{"compound": "tetragonal LaMo2Ge2C", "space_group": "P4/mmm, #123", "method": "HSE", "calculated E_gap [eV]": 0.0}
{"compound": "W2MoPt", "space_group": "P4/mmm", "method": "HSE", "calculated E_gap [eV]": 0.0}
{"compound": "tetragonal scandium orthotantalate (ScTaO4)", "space_group": "I41/amd, #141", "method": "PBEsol+U", "calculated E_gap [eV]": 3.9}
{"compound": "GaAl3N4", "space_group": "R3m", "experiment": "Al0.75Ga0.25N (alloy, wurtzite, P63mc): band gap = 5.25 eV (film, 300 K, deep-UV photoluminescence)", "method": "PBE0-1/3", "calculated E_gap [eV]": 5.6}
{"compound": "monoclinic BiSbAlS4I", "space_group": "Cm, #8", "method": "HSE06+D3(BJ)", "calculated E_gap [eV]": 2.1}
{"compound": "monoclinic tungsten diarsenide (WAs2)", "space_group": "C2/m, #12", "system": "-0.5% biaxial strain in the (001) plane", "method": "HSE", "calculated E_gap [eV]": 0.0}
{"compound": "monoclinic Zr3TiP2Te4", "space_group": "Pm, #6", "system": "on the lattice of Zr3TiP2Se4", "method": "optB88-vdW", "calculated E_gap [eV]": 0.0}
{"compound": "rhombohedral RbLi2InBr6", "space_group": "R-3, #148", "method": "r²SCAN+D3(BJ)-ATM", "calculated E_gap [eV]": 3.5}
{"compound": "rhombohedral Ag3AuTeSe", "space_group": "R3, #146", "system": "+1.6% biaxial strain in the (0001) plane, other dimensions held", "method": "M08-HX", "calculated E_gap [eV]": 3.7}
{"compound": "tetragonal CsBe4As3", "space_group": "P4/mmm, #123", "method": "M08-HX", "calculated E_gap [eV]": 3.1}
{"compound": "hexagonal FrMnCl3", "space_group": "P63/mmc, #194", "method": "optB86b-vdW+U", "remark": "not the ground state", "calculated E_gap [eV]": 3.5}
{"compound": "trigonal HgGaI", "space_group": "P3m1, #156", "method": "HSE", "calculated E_gap [eV]": 0.3}